Computed values

Calculations on BaO (P4/nmm) with HSE06+BSE yield an E_b^exc of the direct-exciton ground state of 0.565 eV and a n(589 nm) with excitonic effects of 2.140. Measurements on BaO (Fm-3m) find an exciton binding energy of 56 meV and a refractive index of 1.98 (at 589.3 nm, 293 K).
With r2SCAN, we obtain for a neutral F_i center in ScIn2Ga2N5 (R3m) (pure-element reservoirs, 30-atom supercell) a defect formation energy of -0.5 eV.
Calculations on a neutral Sb vacancy in Ca2Sb2O7 (Fd-3m) (44-atom cell) with HSE06 yield a calculated widest DOS gap near the Fermi level E_F of 1.303 eV, a calculated gap between the highest occupied and lowest unoccupied levels of 0.000 eV, a net spin magnetisation per cell of 5 μ_B and a maximum local spin moment of 0.637 μ_B. As measured, Ca2Sb2O7 (Imma) has an optical gap of 4.5 eV (from a Tauc plot, at an unstated temperature, by diffuse reflectance, on a powder).
Calculations on Fe4PdPtNi10 (P2/m) with r2SCAN yield a D_calc of 10.02 g cm⁻³, a mean nearest-neighbour distance of 2.470 Å, a lattice constant a of 5.086 Å, a lattice constant b of 3.570 Å, a c-axis lattice parameter of 10.14 Å and a β angle of the conventional unit cell of 90.19 °.
Calculations on a neutral C_i center in Sr2CuNi3Sb4 (P-4m2) (pure-element reservoirs, 30-atom supercell) with r2SCAN yield a defect formation energy of 2.6 eV.
With HSE06, we obtain for a neutral Va_Al center in Al2AsBi (I-42d) (32 atoms per supercell) a calculated widest DOS gap near the Fermi level E_F of 0.827 eV and a calculated gap between the highest occupied and lowest unoccupied levels of 0.000 eV.
With LDA, we obtain for Zr3MoVRuSi3 (Pm) a net magnetization of 0.0 μB per atom.
With HSE06, we obtain for the (100) face of CaIn2Ga2 (I4/mmm) (4.6-Å-thick slab) a calculated bandgap energy of 0.0 eV.